Experiment gives LiTaO3 (R3c) a volume of 10.57 Å³/atom (293 K, diffraction). We ran SevenNet-l3i5 (machine-learned potential) on ilmenite-type LiTaO3 (R-3) and found that its average volume per atom is 11.6 A^3/atom.
Measurements on CaTiO3 (Pnma) find a volume of 11.17 Å³/atom (diffraction). We ran r²SCAN on CaTiO$_3$ (Cmcm) and found that its average volume per atom is 11.2 A^3/atom.